First-principles data

compound  symmetry  case  method  remark  calculated smallest direct gap [eV]  measured
HfSn2S6  P-31m  -  DFT-LDA  -  0.687  -
Cu2In2Se3S  C2  at 4 GPa  DFT (PBEsol)  doubtful: the gap is so narrow that the bands may be crossed or inverted  0.027  CuInSe1.5S0.5 (alloy, I-42d): band gap = 1.1 eV (film, 295 K, optical transmission)
YGaO2S  P4mm  -  GW (G0W0 from r2SCAN)  -  4.039  -
cotunnite-type lead bromide  Pnma  -  vdW-DF3-opt1  -  3.164  band gap = 4.23 eV (from exciton spectrum)
Sc₄La₃BiO₁₂  P1  -2% equibiaxial strain in (001)  mBEEF  -  3.780  -
MgZnCd2Te4  Cm  +1.5% biaxial strain in the (010) plane  evGW0@PBEsol  -  1.800  -
Sr₅MgS₆  C2/m  in the unit cell of Ca₅MgS₆  WC  -  2.568  -
GaPbIO₆  P312  +0.5% equibiaxial strain in (0001)  GW (G0W0 from HSE06)  -  4.765  -
ordered GaAs₀.₆Sb₀.₄  R3m  -  HSE06 hybrid DFT  -  0.222  GaAs0.6Sb0.4 (alloy, F-43m): band gap = 0.95 eV (298 K, E0 transition; flash-evaporated films and bulk samples, optical measurement)
WMo2Se2Te4  P-6m2  -  DD-PBE0  -  0.836  -
Cs₂LiTlCl₆  Fm3̄m  -  TASK  -  2.609  -
orthorhombic BaSi2  Pnma  -  PBEsol0  -  2.083  BaSi2 (Pnma): smallest direct gap = 1.39 eV (film, 500 nm, 295 K, direct absorption edge from photocurrent spectrum)
Hf₂ZrTiO₈  I4̄2m  -  DFT (PBEsol)  -  3.486  -
Pb2HgSn3Se6  C2/m  -  r2SCAN0  -  1.421  -
SiGe7  P-4m2  at 2 GPa  DFT (PBEsol)  -  0.479  -
Be2Cd2SeS3  Pm  -  DFT (PBEsol)  -  1.951  -